Computed values

compound	symmetry	measured	method	G-modulus [GPa]	E [GPa]
Li-Pd compound LiPd$_5$	C2/m	-	r²SCAN	52	140
Ca3Co2O6	R-3c	-	r²SCAN	65	171
MnAl$_2$Si (manganese aluminum silicide)	P4$_2$nm	-	r²SCAN	53	139
Hg$_2$CdTe$_2$S	I$\bar{4}$m2	-	r²SCAN+rVV10	12	33
Sc$_2$SnP (scandium tin phosphide)	P6$_3$/mmc	-	r²SCAN	50	124
Zr8C4N	R-3m	-	r²SCAN	99	248
Ag-Au-Sn compound Ag$_4$Au$_4$Sn	I4/mmm	-	r²SCAN+rVV10	24	68
YCoSb$_2$ (yttrium cobalt antimonide)	P4/nmm	-	r²SCAN	44	111
Co$_2$As$_2$O$_5$	P$\bar{1}$	-	r²SCAN+U	28	69
Mg3Ir2P2	Cmcm	-	r²SCAN	46	121
CdSb-type zinc monoantimonide	-	shear modulus = 32.16 GPa (single crystal, 300 K, Hill average of ultrasonic elastic constants), Young's modulus = 80.6 GPa (single crystal, 300 K, Hill average of ultrasonic elastic constants)	r²SCAN	35	87
Ag$_2$SiS$_3$	Cc	-	r²SCAN+rVV10	19	50